Calculated properties

Task: estimate the PBE+D3 result for Bi3Se4 [R-3m, No. 166].
Answer: calculated bandgap energy 0.00 eV

Task: estimate the GGA-PBEsol result for SnPbCr2O8 [Immm].
Answer: calculated bandgap energy 0.00 eV

Task: estimate the HSE result for Al3GaPBi2Sb [Cm].
Answer: calculated bandgap energy 0.98 eV

Task: estimate the r²SCAN result for BaO6SnSrTi [F-43m, No. 216].
Answer: calculated bandgap energy 3.49 eV

Task: estimate the revPBE+D3(BJ) result for the ordered In0.5Al0.5Sb (110) surface [I-42d, No. 122] (9.0 Å thin film).
Answer: calculated bandgap energy 0.87 eV

Task: estimate the HSE03 result for the ordered Cd0.5Zn0.5S (11-20) surface [R3m, No. 160] (8.0 Å thin film).
Answer: calculated bandgap energy 2.80 eV

Q: What does r²SCAN give for the Ca2H6Os (111) surface [Fm-3m, No. 225] (8.3 Å thin film)?
A: The calculated bandgap energy is 3.07 eV.

Task: estimate the HSE result for HfN2OTi [Cc, No. 9].
Answer: calculated bandgap energy 2.89 eV

Task: estimate the GGA-PBE result for BaPbZrSnO6 [F-43m].
Answer: calculated bandgap energy 3.06 eV

Q: What does HSE give for a sheet of 3R-MoS2 (number of layers: 5)?
A: The calculated bandgap energy is 1.35 eV.

Task: estimate the HSE06@PBE result for a (110) film of GaP (roughly 12 Å in thickness, outermost P sites occupied by Sb).
Answer: calculated bandgap energy 0.80 eV

In experiments on bulk Br2Pb (Pnma), the optical gap is 3.97 eV (8 K, polarized reflectance).
Task: estimate the HSE06@PBE result for a sheet of Br2Pb [Cmce, No. 64] (number of layers: 2).
Answer: calculated bandgap energy 3.47 eV